compound; space group; case; experiment; functional; result
orthorhombic AgNaH₂O₂; Pma2; ε_biax = +2.4% in the (010) plane; -; HSE06@PBE; calculated smallest direct gap 2.727 eV
Ba2ZrSnO6; I4/m; on the lattice of Sr2ZrSnO6; unstrained BaZr0.5Sn0.5O3 (alloy, Pm-3m): band gap 4.2 eV (UV-vis diffuse reflectance at room temperature); PBE0@PBE; calculated smallest direct gap 7.320 eV
orthorhombic NbTaO₅; Pmc2₁; -4.5% [100] uniaxial strain; -; HSE06@PBE; calculated band gap 3.81 eV
CrNbO4; Cmcm; -; -; PBE; formation energy -2.31 eV per atom